{"compound": "MgCd2STe2", "space_group": "P3m1", "method": "PBEsol+SOC", "θ_D^el [K]": 184.5}
{"compound": "YTiC", "space_group": "P4/nmm", "method": "MACE-MPA-0 (machine-learned potential)", "remark": "without LO-TO splitting", "highest phonon wavenumber at q = 0 (without LO–TO splitting) [cm⁻¹]": 578}
{"compound": "Nb", "space_group": "#70", "system": "+0.75% equibiaxial strain in (010)", "method": "HSE06", "volume [Å^3/atom]": 18.3, "experimental value": "unstrained Nb (Im-3m): volume = 18.07 Å³/atom (diffraction)"}
{"compound": "zinc blende GaN", "space_group": "#216", "method": "HSE06", "computed E_gap [eV]": 3.00, "experimental value": "band gap = 3.3 eV (zincblende, 0 K, direct)"}